Simulation summary

## Pb4GeSn3 [Amm2, #38]
hybrid DFT (HSE06) results
computed E_gap: 0.00 eV

## SnSeS [I2_12_12_1, #24]
r²SCAN+rVV10 results
remark: doubtful: it relaxed to a cell whose proportions differ from the given one's by over 8%
computed E_gap: 1.83 eV
observed: SnSeS (alloy, P-3m1): band gap = 1.59 eV (nanostructure, diffuse reflectance)

## Sr4Zr3PbO12 [Im-3m], on the lattice of Ba4Zr3PbO12
GW (G0W0 from HSE06) results
computed E_gap: 4.22 eV

## CuMoO4-III [P-1]
hybrid DFT (HSE06) results
remark: not the ground state
computed E_gap: 2.72 eV

## BaSrCuO2Se [I4/mmm, #139], (001) biaxial strain, ε = +1.5%
hybrid DFT (HSE06) results
computed E_gap: 0.00 eV

## Ba4SeTe3 [Cmmm, #65], (001) biaxial strain, ε = -0.8%
DFT (r2SCAN) results
computed E_gap: 2.00 eV

## Cs2AgSbCl6 double perovskite
GLLB-SC results
computed E_gap: 2.41 eV

## Zr2GeC [R3m, #160]
DFT (LDA) results
computed E_gap: 0.00 eV

## SrCaBi2O6 [R3, #146], (10-10) biaxial strain, ε = -1.5%
revPBE0 results
computed E_gap: 4.18 eV

## Ta2VGeSi5 [C2, #5]
DFT (r2SCAN) results
computed E_gap: 0.00 eV

## HfMnFeP2 [F222, #22]
TM results
computed E_gap: 0.00 eV

## Ti3Ru2Ir [P4/mmm, #123]
DFT-PBEsol results
computed E_gap: 0.00 eV

## Ag2In [Cmcm], +1.5% biaxial strain in the (001) plane, other dimensions held
HISS results
computed E_gap: 0.00 eV

## NaBiS2 [R-3m]
hybrid DFT (HSE06) results
computed E_gap: 2.12 eV
observed: NaBiS2 (alloy, Fm-3m): band gap = 1.4 eV (nanostructure, optical absorption)

## Hf3VSi4 [Pmmm]
hybrid DFT (HSE06) results
computed E_gap: 0.00 eV

## NbAu5 [P2/m, #10]
DFT (LDA) results
computed E_gap: 0.00 eV

## CaPdO3 [P6_3mc, #186]
DSH results
computed E_gap: 4.74 eV

## Ba3In3Ge2SbO14 [P321, #150]
DFT-PBEsol results
computed E_gap: 2.58 eV

## Zn2HgAsI3 [Pm, #6]
hybrid DFT (HSE06) results
computed E_gap: 1.60 eV

## ScAl2N3 [I-4m2, #119]
BEEF-vdW results
computed E_gap: 2.60 eV

## TaPt2SSe5 [P3m1, #156], (0001) biaxial strain, ε = +0.8%
HSE12+SOC results
computed E_gap: 0.00 eV

## Hg7Se3Te4 [R3m, #160]
HISS results
computed E_gap: 0.00 eV

## Pb2NH [P-3m1]
DFT-PBEsol results
computed E_gap: 0.00 eV

## In4S2Te3Se [P1], +2% biaxial strain in the (010) plane
SCAN+rVV10 results
computed E_gap: 1.29 eV